compound & space group & method & incompressibility [GPa] & experiment \\
\hline
CdZnSi2O6 & R3 & MACE-MPA-0 (machine-learned potential) & 105 & - \\
awaruite (Ni$_{3}$Fe) & - & CHGNet 0.3.0 (machine-learned potential) & 119 & - \\
fluorite-type CuAl2 & Fm-3m & PBE & 97 & CuAl2 (I4/mcm): bulk modulus = 113.4 GPa (4.2 K, ultrasonic pulse-echo) \\
Al$_{5}$N$_{2}$P$_{2}$As & Cm & MACE-MPA-0 (machine-learned potential) & 106 & - \\
full-Heusler TiAlRu$_{2}$ & - & PET-OMAD-S (machine-learned potential) & 203 & - \\
Zn2STe & P3m1 & PET-OMAD-S (machine-learned potential) & 59 & - \\
sulvanite Cu3NbS4 & P-43m & r2SCAN & 43 & - \\
zinc-blende ZnS & F$\bar{4}$3m & PBEsol+U & 79 & bulk modulus = 76.6 GPa (β) \\
Si4GeSn3 & R3m & PET-MAD-S 1.6 (machine-learned potential) & 60 & - \\
cadmium metastannate & C2/m & MACE-MPA-0+D3(BJ) (machine-learned potential) & 91 & CdSnO3 (phase not stated): bulk modulus = 185 GPa \\
wurtzite HgTe & P63mc & LDA & 47 & HgTe (F-43m): bulk modulus = 47.59 GPa \\
body-centered cubic lithium metal & - & PBE & 14 & bulk modulus = 13.3 GPa (single crystal, from single-crystal elastic constants) \\